Within r²SCAN, with independent particles, Hg3CuSe4 (space group I-42m, no. 121) is found to have a film's extinction coefficient k at 193 nm of 1.33 and a film's refractive index n at 193 nm of 1.95.

Within vdW-DF3-opt2, Ba2RhZn (space group P63/mmc) is found to have a net moment of 0.00 μB per atom.

Sc3O2N (space group Immm) was studied in DFT (r2SCAN), where its logarithmic mean energy of the phonons that couple equals 39.6 meV, its London penetration depth without defects in r2SCAN equals 39 nm, its coherence length without defects in r2SCAN equals 603 nm, its spread of the superconducting gap over the Fermi surface in r2SCAN equals 53 % and its product of λ and the phonons' mean square energy in r2SCAN equals 787 meV².

Within hybrid DFT (HSE06), AgBa2TeO6 (space group I4/m, no. 87) is found to have a computed band gap of 1.52 eV.

PmS2 (space group P21/c, no. 14) was studied in DFT (r2SCAN), where its energy of formation equals -2.03 eV per atom.

anti-K2NiF4-type K4OBr2 was studied in DFT (r2SCAN), where its shear modulus equals 10 GPa and its Young's modulus equals 24 GPa.

Co2ZnS4 (space group Fd-3m, no. 227) (temperature: 300, mass of: Co, mass: 27.0) was studied in Boltzmann equation in r²SCAN, with Co's mass set to 27, where its share of the lattice thermal conductivity that is tunnelling between modes at 300 K by the Boltzmann equation in r2SCAN, with one element's mass changed equals 1.59 %, its share of the heat-carrying phonons' scattering that is by four-phonon collisions at 300 K by the Boltzmann equation in r2SCAN, with one element's mass changed equals 3.3 %, its free path beyond which half of the heat is carried at 300 K by the Boltzmann equation in r2SCAN, with one element's mass changed equals 167.3 nm, its lattice thermal conductivity along a at 300 K by the Boltzmann equation in r2SCAN, with one element's mass changed equals 21.56 W/(m K), its lattice thermal conductivity along b at 300 K by the Boltzmann equation in r2SCAN, with one element's mass changed equals 21.56 W/(m K) and its lattice thermal conductivity along c at 300 K by the Boltzmann equation in r2SCAN, with one element's mass changed equals 21.56 W/(m K).

Within DFT (LDA), Bi4SeS2 (space group R-3m, no. 166) is found to have an energy of formation of -0.25 eV per atom.

an In7Mg2(2-1-12) slab (space group P-31m, no. 162) was studied in DFT (r2SCAN), where its surface energy equals 0.44 J/m².

In2Te5(I) (space group Cc) was studied in r²SCAN+rVV10, where its computed band gap equals 1.05 eV.

Sr4BiNTe (space group P4/nmm) (temperature: 600, bands: hse06, carriers: holes, doping: 19) was studied in AMSET without the carriers' screening of phonons (r²SCAN's bands fitted to HSE06's, with spin-orbit coupling), where its Seebeck coefficient with 10¹⁹ holes per cm³ at 600 K by AMSET equals 367 μV/K, its peak power factor with holes at 600 K by AMSET equals 5.1 μW/(cm K²), its peak power factor with holes at 600 K by AMSET along the best axis equals 6.7 μW/(cm K²), its ratio of the best axis's peak power factor with holes at 600 K by AMSET to the worst axis's at that doping equals 3.1 and its peak figure of merit with holes at 600 K for an assumed lattice equals 0.23.

Within Boltzmann equation in r²SCAN, FeSrTeO6 (space group C2, no. 5) (remark: without scattering by spins) is found to have a ratio of the best direction's lattice thermal conductivity to the worst's at 300 K by the Boltzmann equation in r2SCAN of 1.81, a lattice thermal conductivity in r2SCAN at 300 K in the worst direction of 4.09 W/(m K) and a mean lattice thermal conductivity at 300 K by the Boltzmann equation in r2SCAN of 6.11 W/(m K).

LaZrSbO6 (space group P312) was studied in PBE0, of the electrons alone, at long wavelengths, where its birefringence equals 0.123 and its refractive index equals 1.910.

Zr4N (space group Cmce) was studied in r²SCAN, from the optical spectrum, where its plasma energy of the free electrons equals 2.43 eV.

InMgCuTe3 (space group Cm, no. 8) was studied in DFT (r2SCAN), where its density equals 5.14 g/cm³, its energy above competing phases equals 25 meV/atom and its cohesive energy equals 3.04 eV/atom.

InRhCa4 (space group F-43m, no. 216) was studied in DFT (r2SCAN), where its volume equals 29.3 Å³ per atom.

Within hybrid DFT (HSE06), Cu2InAlSe2S2 (space group P1) is found to have a birefringence at 248 nm on HSE06's bands of 0.169 and a refractive index at 248 nm on HSE06's bands of 2.99.

MnNiPr2O6 (space group P21/c, no. 14) was studied in r²SCAN+U, Reuss's bound at 300 K, where its Reuss bulk modulus at 300 K by r2SCAN+U equals 162.2 GPa.

Bi2PbSe4 (space group R-3m, no. 166) was studied in hybrid DFT (HSE06), where its computed band gap equals 0.90 eV. As measured, it has a band gap of 0.32 eV.

Within Boltzmann equation in r²SCAN, with Y's mass set to 45, Y3InS6 (space group R3) (temperature: 300, mass of: Y, mass: 45.0) is found to have a mean lattice thermal conductivity at 300 K by the Boltzmann equation in r2SCAN, with one element's mass changed of 2.64 W/(m K), a lattice thermal conductivity in its best direction at 300 K by the Boltzmann equation in r2SCAN, with one element's mass changed of 2.84 W/(m K), a lattice thermal conductivity in its worst direction at 300 K by the Boltzmann equation in r2SCAN, with one element's mass changed of 2.55 W/(m K), a ratio of the best direction's lattice thermal conductivity to the worst's at 300 K by the Boltzmann equation in r2SCAN, with one element's mass changed of 1.11, a mean lattice thermal conductivity with one isotope of each element at 300 K by the Boltzmann equation in r2SCAN, with one element's mass changed of 2.65 W/(m K) and a mean width of the phonons, as a share of their frequency, at 300 K by the Boltzmann equation in r2SCAN, with one element's mass changed of 2.48 %.

Ba5Sb3O (space group I4/mcm, no. 140) was studied in DFT (r2SCAN), where its largest atomic moment equals 0.24 μB, its magnetisation equals 0.00 T and its lead of parallel spins over the best other order equals -6 meV per magnetic atom.

Within Boltzmann equation in r²SCAN, with W's mass set to 92.9, Ba2ZnWO6 (barium zinc tungstate) (space group Fm-3m, no. 225) (temperature: 300, mass of: W, mass: 92.9) is found to have a mean lattice thermal conductivity at 300 K by the Boltzmann equation in r2SCAN, with one element's mass changed of 4.31 W/(m K), a lattice thermal conductivity in its best direction at 300 K by the Boltzmann equation in r2SCAN, with one element's mass changed of 4.31 W/(m K), a lattice thermal conductivity in its worst direction at 300 K by the Boltzmann equation in r2SCAN, with one element's mass changed of 4.31 W/(m K), a ratio of the best direction's lattice thermal conductivity to the worst's at 300 K by the Boltzmann equation in r2SCAN, with one element's mass changed of 1.00, a mean lattice thermal conductivity with one isotope of each element at 300 K by the Boltzmann equation in r2SCAN, with one element's mass changed of 4.35 W/(m K) and a mean width of the phonons, as a share of their frequency, at 300 K by the Boltzmann equation in r2SCAN, with one element's mass changed of 2.34 %.

Within hybrid DFT (HSE06), NaVO2F2 (space group P2/c) is found to have a computed band gap of 4.62 eV.

Within Boltzmann equation in r²SCAN, ordered Ge0.5Si0.5O2 (space group P3121, no. 152) (temperature: 300, grain: 20) is found to have a mean lattice thermal conductivity at 300 K by the Boltzmann equation in r2SCAN of 6.41 W/(m K), a lattice thermal conductivity in its worst direction at 300 K by the Boltzmann equation in r2SCAN of 4.78 W/(m K), a ratio of the best direction's lattice thermal conductivity to the worst's at 300 K by the Boltzmann equation in r2SCAN of 2.02, a mean width of the phonons, as a share of their frequency, at 300 K by the Boltzmann equation in r2SCAN of 1.60 %, a share of the lattice thermal conductivity that is tunnelling between modes at 300 K by the Boltzmann equation in r2SCAN of 6.00 % and a mean lattice thermal conductivity in r2SCAN at 300 K in grains of 20 nm of 2.61 W/(m K).

Tc2MnSi (space group Fm-3m) was studied in DFT (r2SCAN), where its energy of formation equals -0.42 eV per atom.

LuBiSe2 (space group R-3m) was studied in r²SCAN+rVV10, where its net moment equals 0.00 μB per atom.

CuAu-type copper indium sulfide was studied in an optimally tuned hybrid with spin-orbit coupling, where its computed band gap equals 1.19 eV. In experiments on CuInS2 (I-42d), the band gap is 1.56 eV (powder, optical transmission).

ZnCd2MgSe4 (space group I-4, no. 82) was studied in DFT (r2SCAN), where its net moment equals 0.00 μB per atom.

Within r²SCAN+rVV10, Al4MnCdSe8 (space group P-4, no. 81) (remark: without scattering by spins) is found to have a lattice thermal conductivity along a at 300 K by the Boltzmann equation in r2SCAN of 4.60 W/(m K), a lattice thermal conductivity along b at 300 K by the Boltzmann equation in r2SCAN of 4.60 W/(m K), a lattice thermal conductivity along c at 300 K by the Boltzmann equation in r2SCAN of 4.81 W/(m K), a mean lattice thermal conductivity with one isotope of each element at 300 K by the Boltzmann equation in r2SCAN of 4.76 W/(m K) and a lattice thermal conductivity in its best direction at 300 K by the Boltzmann equation in r2SCAN of 4.81 W/(m K).

Bi3InS6 (space group R3m) was studied in AMSET without the carriers' screening of phonons (r²SCAN's bands fitted to HSE06's, with spin-orbit coupling), where its share of polar phonons in the pure crystal's scattering of electrons at 300 K equals 87 %, its ratio of the best axis's peak power factor with electrons at 300 K by AMSET to the worst axis's at that doping equals 301.7, its peak power factor with electrons at 300 K by AMSET along the best axis equals 4.0 μW/(cm K²), its conductivity with 10¹⁹ electrons per cm³ at 300 K by AMSET equals 92 S/cm and its mobility with 10¹⁹ electrons per cm³ at 300 K by AMSET equals 58 cm²/(V s).

Within r²SCAN+rVV10, Sn2AgSe3 (space group Immm, no. 71) is found to have a bulk modulus of 65 GPa.

Within PBEsol+DMFT at 600 K, MnHgMg6O8 (space group P4/mmm, no. 123) (double counting: following, kelvin: 600) is found to have a magnetic ions' share of the states at the poorer edge of the gap by DMFT, taken as 0 if there is no gap or a wide band sets it of 1 %.